Simulation summary

We ran DFT-HSE06 on B-niobium pentoxide (space group C2/c, #15) and found that its volume is 12.0 Å^3/atom. As measured, Nb2O5 (C2/c) has a volume of 11.91 Å³/atom (diffraction).

We ran DFT-r2SCAN on CaMgZr2N4 (space group P2/m) (remark: without LO-TO splitting) and found that its highest optical phonon frequency at Γ is 664 cm-1.

We ran DFT-r2SCAN on potassium lutetium tetrafluoride (KLuF4) (space group Cmcm, #63) and found that its calculated smallest direct gap is 6.21 eV.

We ran r2SCAN+D4 on tellurium dichloride (TeCl2) (space group Pnn2, #34) and found that its volume is 29.8 Å^3/atom.

When TlBrF4 (space group P2_1/c, #14) is calculated with r2SCAN+rVV10, the volume is 17.3 Å^3/atom.

When In3I2Cl (space group C2/m, #12) is calculated with r2SCAN+rVV10, the calculated smallest direct gap is 1.07 eV.

We ran r2SCAN+rVV10, averaged at 300 K on Ga3AsTe2Br2 (space group P3m1, #156) and found that its ⟨mh*⟩ is 1.00 m₀.

When LaRhSeO6 (space group P312, #149) is calculated with DFT-r2SCAN, the volume is 12.8 Å^3/atom.

We ran DFT-r2SCAN on BaPb2F6 (space group I4/mmm) and found that its high-frequency dielectric constant ε∞ is 2.84, its frequency of the lowest Γ-point optical mode is 42 cm-1, its highest zone-centre vibrational frequency including the LO shift is 344 cm-1 and its mean polar phonon frequency is 79 cm-1.

We ran GW (G0W0 from r2SCAN) on Be2SiS4 (space group I-42m, #121) and found that its calculated band gap Eg is 4.49 eV.

When Hg4SbF5 (space group C2, #5) is calculated with r2SCAN+rVV10 with independent particles and HSE06's gap, at long wavelengths, the zero-frequency birefringence at the independent-particle level is 1.520 and the zero-frequency IPA refractive index n(0) is 2.81.

When YPd2Cd (space group Fm-3m, #225) is calculated with r2SCAN, for the best-conducting or the mean polarisation (remark: above a zero of ε1 at 2.59 eV that is too damped to count), the lowest plasmon energy (best-conducting or mean polarization) is 8.27 eV.